* ScGaAlN3 [P3m1, #156]: PET-MAD-S 1.6 (machine-learned potential) Hill-averaged shear modulus G_H 149.2 GPa, Hill-averaged Young's modulus 369.7 GPa, C11 484.2 GPa, C12 140.1 GPa, C13 85.59 GPa, C33 534.4 GPa
* fcc silver: r2SCAN meta-GGA V/N 17 Å^3/atom; vs expt.: volume 17.06 Å³/atom (diffraction)
* NaSnN [P63mc, #186], -2% uniaxial deformation along [0001]: GW (G0W0@PBE) calculated band gap 1.7 eV
* Hf2CoNi3Si4 [C222, #21], biaxially strained by +1.5% in the (001) plane: DFT (PBE) V/N 14 Å^3/atom
* ScCu3Se3 [R-3, #148], biaxially strained by +1.5% in the (0001) plane: vdW-DF-cx harmonic average of the effective mass of holes over crystal directions 0.326 m0, energy difference ΔE with respect to the unstrained lattice 3.075 meV atom⁻¹, mean in-plane normal stress in the tension-positive convention 1.729 GPa
* Sc5AlN6 [P2/m, #10], -2% uniaxial deformation along [001]: DFT (PBEsol) V/N 11 Å^3/atom
* TaAl [P4/mmm, #123], +1% uniaxial deformation along [001]: DFT (PBEsol) lowest optical phonon frequency at Γ (imaginary shown as negative) 212.7 1/cm
* Fe3Co4Pt [Cmmm]: DFT (PBEsol) enthalpy of formation 0.0 eV atom⁻¹